1. rock-salt nickel(II) oxide: the RPA on formation and cohesion (on r²SCAN's orbitals) (remark: from ferromagnetic fcc Ni and O2 molecules) RPA formation energy -1.13 eV/atom; vs experimental value: formation enthalpy -239.7 kJ/mol, or -1.242 eV/atom (298 K, Kubaschewski thermochemical tables)
2. SrZn2O3 (Immm), interstitial F atom: r²SCAN, against HSE06's band edges donor ionization energy 2.01 eV, defect acceptor level above the valence band edge 0.97 eV, min(ET − EV, EC − ET) for the deepest defect level 0.97 eV
3. Zr2Fe3Al (P6_3/mmc): DFT (r2SCAN) volume per atom 15.3 Å3/atom
4. Al2Si2O7 (C2/c): r²SCAN0 computed minimum direct band gap 8.55 eV, density ρ 3.24 g/cm^3, energy relative to competing phases 11 meV/atom; vs experimental value: Al2Si2O7 (metakaolinite): density 2.6 g/cm³ (298 K)
5. lithium manganese oxide (LiMn2O4) (I4_1/amd): DFT (r2SCAN) volume per atom 9.8 Å3/atom; vs experimental value: LiMn2O4 (Fd-3m): volume 10.01 Å³/atom (diffraction)
6. HfNbGe (I4/mmm): DFT (r2SCAN) volume per atom 18.2 Å3/atom
7. (1 0 0)-oriented Ca3Al3N5 surface (P-1): band alignment in G0W0 (on r²SCAN's bands) G0W0 ionization potential 4.94 eV, electron affinity from one-shot GW 0.59 eV
8. K4TeO5 (I4): hybrid DFT (HSE06) computed minimum direct band gap 3.56 eV, computed Eg^SOC 3.52 eV
9. YCuSb2 (P4/nmm): r²SCAN+rVV10 elongation of the Wulff shape 1, ECS flatness 1.07, Wulff area fraction of the main facet family 20 %, weighted surface energy of the Wulff shape 0.95 J/m2, E_f of a 5 nm nanoparticle -0.553 eV/atom, Wadell sphericity of the Wulff polyhedron 0.97
10. Mg3Ag4Sn (P4/mmm): DFT (r2SCAN) G 27 GPa, modulus of elasticity in tension 73 GPa
11. TiCo5 (Cmmm): DFT (r2SCAN) G 81 GPa, modulus of elasticity in tension 212 GPa
12. Au2SiO3 (P212121), (011) surface: DFT (r2SCAN) surface formation energy 0.33 J/m2